{"compound": "Ge1 Si1", "space_group": "No. 166", "method": "DFT-LDA", "computed E_gap [eV]": 0.3, "experimental value": "Si0.5Ge0.5 (alloy, amorphous): optical gap 1.43 eV (film, hydrogenated a-Si,Ge:H, about 50 at.% Ge, magnetron sputtered, Tauc plot)"}
{"compound": "Sn2SeTe", "space_group": "P21/m", "method": "HSE06@PBE", "computed minimum direct band gap [eV]": 0.962}
{"compound": "C1 N1 Nb2", "space_group": "No. 44", "system": "(1 0 0) slab, 7.5 Å thin film", "method": "DFT (PBE)", "mean nearest-neighbour distance [angstrom]": 2.141, "film thickness (nucleus to nucleus) [angstrom]": 5.798, "shortest interatomic distance d_min [angstrom]": 2.019}
{"compound": "TaNbTe8", "space_group": "P422", "system": "(100) surface, 19.4 Å film", "method": "RPBE", "vacuum work function [eV]": 4.6}
{"compound": "Ge2 La1 Mn2", "space_group": "No. 139", "system": "(1 0 1) slab, 11.4 Å thin film", "method": "DFT (PBEsol)", "vacuum work function [eV]": 4.4}
{"compound": "wurtzite InAs", "system": "In_{i}^0, (0001)-oriented, in-plane biaxial strain of -3%, supercell size 36 atoms", "method": "DFT (PBE)", "largest displacement magnitude among host-lattice atoms [angstrom]": 0.232}
{"compound": "C1 Ge5 Si6", "space_group": "No. 25", "method": "HSEsol", "remark": "doubtful: the step to a band edge, which was taken from another method's bands, may not hold here", "computed HOMO-LUMO energy gap ΔEHL [eV]": 0.000}
{"compound": "Ge1 S2 Se2 Sn1", "space_group": "No. 12", "system": "two-dimensional (2D) nanosheet, 2-layer stack", "method": "GLLB-SC", "computed minimum direct band gap [eV]": 0.796}
{"compound": "Al1 Ga1 Ti1", "space_group": "No. 119", "system": "Sn_{Al} (next to 8 Al and 4 Ti), on 1 of 8 sublattice sites", "method": "TPSS", "DOS near EF (about ±0.4 eV) [states/eV per atom]": 0.475}
{"compound": "roquesite (CuInS2)", "method": "r2SCAN meta-GGA", "computed E_gap [eV]": 0.4, "experimental value": "band gap 1.5 eV (optical absorption and thermoreflectance)"}
{"compound": "S1 Te8", "space_group": "No. 5", "system": "(1 0 0) slab, 3.7 Å thin film", "method": "HSE06@PBE", "E_vac − E_CBM [eV]": 3.7}
{"compound": "beta-BaFe2S4", "system": "V_{Ba}^0, 28-atom supercell, elemental reference states", "method": "WC", "remark": "doubtful: it includes the strain energy of another functional's geometry", "formation enthalpy [eV]": 6.3}
{"compound": "low cristobalite (SiO2)", "system": "V_{O}^0, periodic cell with 24 atoms", "method": "DFT (PBEsol)", "computed maximum gap around the Fermi energy [eV]": 5.571, "computed HOMO-LUMO energy gap ΔEHL [eV]": 5.571, "experimental value": "undoped SiO2 (phase not stated): band gap 9.0 eV (indirect)"}
{"compound": "D019 Ti3Sn", "space_group": "P63/mmc", "system": "(0001) surface, 9.4 Å film", "method": "DFT-LDA", "DOS near EF (about ±0.2 eV) [states/eV per atom]": 1.470}
{"compound": "galena (PbS)", "system": "(1 1 0) slab, 8.3 Å thin film", "method": "HSE06 hybrid DFT", "computed minimum direct band gap [eV]": 1.988, "experimental value": "bulk PbS (rocksalt, Fm-3m): smallest direct gap 0.41 eV (300 K, direct)"}
{"compound": "Co1 Ni2 Si6", "space_group": "No. 164", "method": "PET-OMat-S (machine-learned potential)", "E_f [eV atom⁻¹]": -0.4}
{"compound": "Pd1 Si1", "space_group": "No. 129", "system": "(0 0 1) slab, 10.1 Å thin film", "method": "DFT (PBE)", "mean nearest-neighbour distance [angstrom]": 2.455, "film thickness (nucleus to nucleus) [angstrom]": 8.174, "shortest interatomic distance d_min [angstrom]": 2.392}
{"compound": "Nb5 P6 Ta1", "space_group": "No. 44", "system": "(0 1 0) slab, 5.0 Å thin film", "method": "DFT (PBE)", "mean nearest-neighbour distance [angstrom]": 2.458, "film thickness (nucleus to nucleus) [angstrom]": 3.351, "shortest interatomic distance d_min [angstrom]": 2.389}
{"compound": "MgO", "system": "(10-10) film, about 14 Å thick", "method": "DFT (PBEsol)", "E_vac − E_CBM [eV]": 2.6}
{"compound": "Ni", "space_group": "No. 225", "system": "(1 1 0) slab, 7.3 Å thin film", "method": "DFT (PBEsol)", "net magnetic moment μ [μB per atom]": 0.7}
{"compound": "Nb1 O4 Ti1", "system": "(100)-cut slab, approximately 10 Å in thickness, {110}-oriented in the parent tetragonal frame, selenium in place of the outermost oxygen", "method": "DFT (PBE)", "DOS near EF (about ±0.2 eV) [states/eV per atom]": 0.495, "spin polarization near the Fermi level [%]": 29.58, "maximum site-projected spin moment [μB]": 0.505}
{"compound": "Ge2 Si3", "space_group": "No. 12", "system": "Bi_{Ge} (next to 4 Ge), on 1 of 12 sublattice sites", "method": "PBE+rVV10L", "remark": "doubtful: it includes the strain energy of another functional's geometry", "substitutional energy [eV]": 1.5}
{"compound": "Mo1 Ni1 P2", "space_group": "No. 194", "system": "(11-20) slab, 6.6 Å thin film", "method": "DFT (PBEsol)", "mean nearest-neighbour distance [angstrom]": 2.243, "film thickness (nucleus to nucleus) [angstrom]": 5.173, "shortest interatomic distance d_min [angstrom]": 2.156}
{"compound": "Ba1 Bi1 Cl1 O2", "space_group": "No. 63", "system": "(1 0 0) slab, 5.8 Å thin film", "method": "DFT-LDA", "ionisation energy [eV]": 6.5}